Simulation summary

- monoclinic cadmium tetraphosphide (space group P2_1/c, No. 14): vdW-DF-cx theoretical Eg 0.23 eV [observed: band gap 1.0 eV (monoclinic)]
- orthorhombic bismuth oxyiodate (space group Pca2_1, No. 29): revTPSS theoretical Eg 2.41 eV [observed: optical gap 3.13 eV (orthorhombic, powder, 298 K, indirect, UV-vis diffuse reflectance)]
- scheelite-type CaMoO4 (space group I41/a): HSE06+D3 theoretical Eg 5.04 eV [observed: band gap 3.87 eV (powder, optical band gap)]
- zinc-blende gallium antimonide (space group F-43m, No. 216), geometry: r2SCAN-rVV10: DD-RSH-CAM with spin-orbit coupling theoretical Eg 0.75 eV [observed: band gap 0.72 eV (zinc blende, 300 K, optical absorption)]
- half-Heusler DyNiSb, single point on the r2SCAN geometry: LC-ωPBE (remark: 4f levels left out) theoretical Eg 4.00 eV [observed: band gap 0.13 eV (quoted experiment)]
- RuSe2 (space group Pa-3): SCAN theoretical Eg 0.70 eV [observed: optical gap 1.0 eV (pyrite, polycrystal)]
- monoclinic K3SmAs2S8 (space group C2/c, No. 15), geometry: r2SCAN-rVV10: r2SCAN0 (remark: 4f levels left out) theoretical Eg 3.66 eV [observed: band gap 2.2 eV (UV/vis/NIR spectroscopy)]
- demicheleite-(Br) (bismuth sulfobromide), geometry: r2SCAN-rVV10: CAM-B3LYP theoretical Eg 5.24 eV [observed: optical gap 1.96 eV (optical absorption)]
- BeAl2O4 (space group Pnma), on the r2SCAN structure: HSE theoretical Eg 8.33 eV [observed: band gap 9.0 eV (approximate value)]
- tetragonal TlAgTe2 (space group I-4m2, No. 119): optB86b-vdW theoretical Eg 0.00 eV [observed: TlAgTe2 (phase not stated): band gap 0.6 eV]
- cubic iron chromite (space group Fd-3m, No. 227): GGA-PBE theoretical Eg 0.00 eV [observed: FeCr2O4 (Fddd): band gap 2.5 eV (single crystal, 10 K, optical conductivity onset from reflectivity)]
- defect chalcopyrite HgIn2Te4: HSE06+D3 theoretical Eg 1.37 eV [observed: band gap 0.86 eV (defect chalcopyrite (uncertain), 298 K)]
- lacunar spinel GaNb4S8: vdW-DF-cx theoretical Eg 0.00 eV [observed: band gap 0.13 eV (cubic lacunar spinel, single crystal, 300 K, infrared reflectivity)]
- CuFeS2 (space group I-42d), on the r2SCAN structure: r2SCAN0 theoretical Eg 2.62 eV [observed: band gap 0.53 eV (chalcopyrite)]
- monoclinic hafnia (space group P2_1/c, No. 14): GGA-PBE theoretical Eg 4.01 eV [observed: band gap 5.7 eV (monoclinic)]
- orpiment (arsenic(III) sulfide) (space group P2_1/c, No. 14), geometry: r2SCAN-rVV10: G0W0@r2SCAN theoretical Eg 2.99 eV [observed: band gap 2.5 eV (monoclinic)]
- cubic perovskite barium stannate: HSE theoretical Eg 2.61 eV [observed: band gap 3.1 eV (perovskite)]
- MnPSe3 (space group R-3), on the r2SCAN+rVV10 structure: G0W0@HSE06 theoretical Eg 3.00 eV [observed: optical gap 2.5 eV]
- orthorhombic K2CuNbS4 (space group Fddd, No. 70): r²SCAN theoretical Eg 2.21 eV
- tetragonal bismuth oxide iodide (space group P4/nmm, No. 129): GGA-PBEsol theoretical Eg 1.53 eV [observed: band gap 1.77 eV]
- orthorhombic cesium thiocyanate (space group Pnma, No. 62): revTPSS theoretical Eg 4.62 eV
- monoclinic NbS2Cl2 (space group C2/m, No. 12), geometry: r2SCAN-rVV10: LAK theoretical Eg 1.80 eV [observed: band gap 1.89 eV (single crystal, 298 K, indirect, optical absorption)]
- monoclinic Ba2B6O9(OH)4 (space group P2_1, No. 4), single point on the r2SCAN geometry: DD-RSH-CAM with spin-orbit coupling theoretical Eg 9.69 eV
- tetragonal CsAuBr3 perovskite (space group I4/mmm, No. 139): PBE0 theoretical Eg 2.22 eV [observed: band gap 1.6 eV (optical measurement)]